Computed values

1. OSe₃Te [P1], under uniaxial strain of +3% in the [010] direction: B3PW91 calculated energy band gap 2.19 eV
2. lanthanum aluminum gallium oxide La₄AlGa₃O₁₂ [P1̄]: PBEsol compression modulus 175 GPa
3. Ti-Co-Pt compound TiCo₄Pt [F4̄3m], -1% (111) biaxial strain: PBEsol total energy per atom referenced to zero strain 2.822 meV atom⁻¹, average in-plane normal stress (+ tensile, − compressive) -3.754 GPa
4. Y5Ti3N8 [R-3m], C2/m order with 50% unlike pairs: TM N(E) within ~0.4 eV of EF 0.277 states/eV per atom
5. C4H9NO2Se [P-1], at 1.5 GPa: rVV10 (remark: doubtful: the cell isn't fully relaxed) effective mass of electrons 1.93 m_0
6. NbS₃Te₃W₂ [Cm]: r²SCAN+D3(BJ) a 13.60 angstrom, b lattice parameter 3.415 angstrom, c-axis length 10.46 angstrom, mass per unit volume 7.663 g/cm³, average nearest-neighbor distance ⟨dNN⟩ 2.504 angstrom, interaxial angle β in the conventional cell 123.0 °
7. Nb-Mo-Pt compound Nb₅MoPt₄ [P4/mmm]: vdW-DF3-opt2 formation energy -0.38 eV/atom
8. gold tin antimonide Au₂SnSb [P4/mmm], +1.6% [110] uniaxial strain, lateral dimensions fixed: PBEsol N(E) within ~0.2 eV of EF 0.447 states/eV per atom, mean magnitude of the group velocity on the Fermi surface 11.31 10⁵ m/s, total energy per atom referenced to zero strain 3.350 meV atom⁻¹, uniaxial stress σ (positive in tension) 2.847 GPa
9. Ba-Ni-Zn-Ga compound Ba₂Ni₄Zn₃Ga [P4̄m2]: SevenNet-0 (machine-learned potential) formation energy -0.19 eV/atom
10. Pd5PbAs [P4/mmm], -0.8% biaxial strain in the (001) plane: LDA (remark: doubtful) N(E) within ~0.2 eV of EF 0.396 states/eV per atom, total energy per atom referenced to zero strain 1.144 meV atom⁻¹
11. AsGa₆N₂P₃ [P3m1]: HSE06 calculated energy band gap 0.00 eV
12. Fe-Co-Ni compound Fe₂Co₂Ni₃ [Cmmm]: r²SCAN formation energy -0.03 eV/atom
13. Ge₂Si₁₃Sn [P4̄2m]: HSE06 calculated energy band gap 0.89 eV
14. C₁₆H₁₁IO [P1]: r²SCAN+D3(BJ) (remark: doubtful) effective mass of electrons 4.91 m_0
15. iron zinc lead oxide FeZnPb₂O₆ [R3]: PBEsol cell volume per atom 12.4 Å³ per atom
16. Au-Pb compound Au₂Pb [Fm3̄m]: SCAN cell volume per atom 24.1 Å³ per atom [measured: Au2Pb (Fd-3m): volume 20.75 Å³/atom (diffraction)]
17. barium strontium magnesium oxide BaSr₂Mg₃O₆ [C2]: r²SCAN cell volume per atom 15.8 Å³ per atom
18. Cu2InAlSe4 [Fmm2]: AK13 strong-absorption onset (α = 10 μm⁻¹) 1.895 eV, reflectivity at 589 nm 23.02 %, index of refraction at 589 nm 2.697, extinction coefficient k at 589 nm 0.587, index of refraction at 193 nm 2.476, extinction coefficient k at 193 nm 1.302
19. Y-Co-Au compound Y₃Co₇Au₂ [R3̄m]: MACE-MPA-0 (machine-learned potential) elastic tensor component C44 29.05 GPa, isotropic Poisson ratio (VRH) 0.353, polycrystalline longitudinal sound velocity 4.313 km/s, speed of sound (shear waves, polycrystal) 2.056 km/s, Debye temperature (elastic) 273.4 K
20. tungsten(IV) oxide [Pbcn]: r²SCAN N(E) within ~0.4 eV of EF 0.247 states/eV per atom
21. platinum germanide Pt₃Ge [I4/mcm], P = 3 GPa: PBEsol calculated energy band gap 0.00 eV
22. lanthanum osmium mercury carbide LaOs₂Hg₂C [P4/mmm]: PET-OMAD-S (machine-learned potential) elastic tensor component C44 67.68 GPa, isotropic Poisson ratio (VRH) 0.300, polycrystalline longitudinal sound velocity 4.392 km/s, speed of sound (shear waves, polycrystal) 2.346 km/s, Debye temperature (elastic) 298.8 K
23. C₄H₈N₁₀O₈ [P1̄], P = 4.5 GPa: HSE06+D3(BJ) calculated energy band gap 3.59 eV
24. CuNbS3 [C2/m]: MACE-MPA-0 (machine-learned potential) lowest zone-center optical phonon frequency (negative if imaginary) -35.77 1/cm
25. Co-Au-Sn compound Co₂AuSn [P4/mmm], -1% (100) biaxial strain: PBEsol lowest zone-center optical phonon frequency (negative if imaginary) 92.62 1/cm
26. Cd₅Se₂Te₅Zn₂ [R3m]: PBEsol formation energy -0.40 eV/atom
27. MgCdCl2 [C2/m]: optB86b-vdW calculated energy band gap 0.37 eV
28. Zr-Pt-Cu compound Zr₄PtCu [I422]: r²SCAN a 6.681 angstrom, c-axis length 5.285 angstrom, mass per unit volume 8.778 g/cm³, average nearest-neighbor distance ⟨dNN⟩ 2.774 angstrom
29. Hg₂S₂SeZn [C2]: PET-OMAD-S (machine-learned potential) cell volume per atom 22.3 Å³ per atom
30. Cu-Al-Sn compound Cu₆AlSn [P6̄m2], cell parameters taken from Cu₆InSn: LAK N(E) within ~0.2 eV of EF 0.314 states/eV per atom
31. GaAlNBi [P3m1]: PET-MAD-S 1.6 (machine-learned potential) compression modulus 65 GPa
32. cubic CsPbBr3 [Pm-3m]: TASK effective mass of electrons 0.24 m_0